{"formula": "AlGa2Sb3", "sg": "P3m1, #156", "case": "(11-20) surface, film thickness 8.8 Å", "xc": "GGA-PBE", "calculated electronic band gap [eV]": 0.69}
{"formula": "In8Te2Se5S", "sg": "Pm", "case": "sheet, 2 layers", "xc": "PBEsol+D3(BJ)", "calculated electronic band gap [eV]": 0.95}
{"formula": "fluorite-type lead(II) fluoride", "case": "(111) surface, film thickness 3.4 Å", "xc": "HSE06@PBE", "calculated electronic band gap [eV]": 4.90, "experimental value": "bulk PbF2 (CaF2 type, Fm-3m): band gap 5.0 eV (approximate)"}
{"formula": "MoWS4", "sg": "Pm, #6", "case": "nanosheet, layer number N = 1", "xc": "HSE06@PBE", "calculated electronic band gap [eV]": 2.37, "experimental value": "MoWS4 (alloy, P63/mmc): band gap 2.2 eV (1 layer, 300 K, scanning tunnelling spectroscopy)"}
{"formula": "platinum", "case": "(110) surface, film thickness 12.5 Å", "xc": "RPBE+SOC", "calculated electronic band gap [eV]": 0.00, "experimental value": "bulk Pt (Fm-3m): band gap 0 eV (a metal, no gap)"}
{"formula": "wurtzite zinc sulphide", "sg": "P6_3mc, #186", "case": "(10-10) surface, film thickness 6.6 Å", "xc": "GGA-PBEsol", "calculated electronic band gap [eV]": 2.38, "experimental value": "bulk ZnS (2H, P63mc): band gap 3.91 eV (2 K, gap at Gamma)"}
{"formula": "tetragonal FeTe", "sg": "P4/nmm", "case": "sheet, 3 layers", "xc": "LDA", "calculated electronic band gap [eV]": 0.00}
{"formula": "rock-salt MgSe", "sg": "Fm-3m", "case": "(110) surface, 5.8 Å film", "xc": "PBEsol+D3", "remark": "doubtful: the gap is so narrow that the bands may be crossed or inverted", "calculated electronic band gap [eV]": 0.12, "experimental value": "bulk MgSe (zincblende, F-43m): band gap 4.0 eV"}
{"formula": "BiI3", "sg": "P-31m", "case": "sheet, 2 layers", "xc": "LDA", "calculated electronic band gap [eV]": 2.19, "experimental value": "BiI3 (6-layer polytype, R-3): band gap 2.8 eV (film, 1 layer, scanning tunnelling spectroscopy)"}
{"formula": "Pt2GeSi", "sg": "Pmma", "case": "(100) surface, 9.9 Å film", "xc": "r²SCAN", "calculated electronic band gap [eV]": 0.00}
{"formula": "SnZrSSe3", "sg": "Cm, #8", "case": "nanosheet, layer number N = 1", "xc": "PBE+D3(BJ)", "calculated electronic band gap [eV]": 0.78}
{"formula": "Al2AsSb", "sg": "P-4m2, #115", "xc": "LDA", "calculated electronic band gap [eV]": 0.62}
{"formula": "GeBiSbSe4", "sg": "R3m, #160", "xc": "HSEsol", "calculated electronic band gap [eV]": 0.33}
{"formula": "niobium nitride", "case": "film with its surfaces parallel to the (10-10) planes, ca. 10 Å thick, outermost niobium exchanged for molybdenum", "xc": "HSE06", "calculated electronic band gap [eV]": 0.00}
{"formula": "SnGeO4", "sg": "Pmmm", "xc": "HSE06@PBE", "calculated electronic band gap [eV]": 2.59}
{"formula": "FeCoSi2", "sg": "P21", "case": "(100) surface, 4.4 Å film", "xc": "GGA-PBE", "calculated electronic band gap [eV]": 0.00}